DFT results

rev-vdW-DF2 run on BiSb3Se3Te3 (R3m, rhombohedral) (remark: doubtful: it includes the strain energy of another functional's geometry) finished: formation energy = -0.21 eV/atom
LDA run on TlGaSe2 (I4/mcm) finished: formation energy = -0.52 eV/atom
MACE-MPA-0 (machine-learned potential) run on SrHfO3 (Pnma) finished: formation energy = -3.56 eV/atom [measured: formation enthalpy -1784 kJ/mol, or -3.697 eV/atom (298 K, Kubaschewski's thermochemical tables)]
PBE run on KAu3S2 (C2/m, monoclinic) finished: formation energy = -0.32 eV/atom
PBE run on Y3GaO6 (R3, rhombohedral) finished: formation energy = -3.07 eV/atom
PBE run on Pd2Ge (P6_3/mmc, hexagonal) finished: formation energy = -0.39 eV/atom
PBEsol run on H12CrP4Cl2I (C2/m) finished: formation energy = -0.26 eV/atom
PBEsol run on CsInPb2F6 (R3, rhombohedral) finished: formation energy = -2.23 eV/atom
PBE run on WC-type molybdenum mononitride (P-6m2, hexagonal) finished: formation energy = -0.33 eV/atom [measured: MoN (phase not stated): formation enthalpy -0.369 eV/atom]
PBE run on Ba2HgB2O6 (R-3m, rhombohedral) finished: formation energy = -2.24 eV/atom
PBE run on NbVP2 (Imm2, orthorhombic) finished: formation energy = -0.92 eV/atom
PBEsol run on K2AgBiSb2 (P-4m2) finished: formation energy = -0.22 eV/atom
PBE run on Rb4SnS4 (P-43m, cubic) finished: formation energy = -0.96 eV/atom
SCAN run on Sr2CuSbO6 (Fm-3m, cubic) (remark: doubtful: it includes the strain energy of another functional's geometry) finished: formation energy = -2.10 eV/atom
PBEsol run on Ga4Al4N5P3 (Pm, monoclinic) (remark: doubtful: it includes the strain energy of another functional's geometry) finished: formation energy = -0.56 eV/atom
PBE+D3(BJ) run on TiPtSe4 (P2/m) finished: formation energy = -0.66 eV/atom
PBEsol run on Au7Cu (C2/m, monoclinic) finished: formation energy = 0.00 eV/atom
PBE run on Cd4S3Se (P3m1) finished: formation energy = -0.63 eV/atom
PBE run on LuNiGe2 (Immm) finished: formation energy = -0.65 eV/atom
PET-OMat-S (machine-learned potential) run on WMoSe4 (Pmn2_1, orthorhombic) (remark: doubtful: it includes the strain energy of another functional's geometry) finished: formation energy = -0.48 eV/atom
PBE run on CuAu-type InGaAs2 finished: formation energy = -0.28 eV/atom
r2SCAN run on ScPb2NbO6 (P4/mmm, tetragonal) finished: formation energy = -2.52 eV/atom
PBE run on cubic FeBiO3 finished: formation energy = -1.03 eV/atom
PBE run on monoclinic Cr3Te4, spins ferromagnetic (remark: doubtful: it includes the strain energy of another functional's geometry) finished: formation energy = -0.25 eV/atom
PBE run on PdFe (Pm-3m, cubic) (remark: not the ground state) finished: formation energy = 0.05 eV/atom
PBEsol run on TiTaMoSi6 (P2, monoclinic) finished: formation energy = -0.61 eV/atom
PBEsol run on VOs2Al (Fm-3m) (remark: doubtful) finished: formation energy = -0.42 eV/atom
PBEsol run on CoNiSi (P3m1, trigonal) finished: formation energy = -0.54 eV/atom
WC run on NiCu (Pm-3m, cubic) finished: formation energy = 0.09 eV/atom
PBE run on FeCoB2 (Amm2, orthorhombic) finished: formation energy = -0.37 eV/atom
PBE run on Pt3S4 (Fd-3m) (remark: doubtful: it includes the strain energy of another functional's geometry) finished: formation energy = -0.28 eV/atom
LAK run on ZrTi2Nb2N5 (R3m, rhombohedral) (remark: doubtful: it includes the strain energy of another functional's geometry) finished: formation energy = -1.41 eV/atom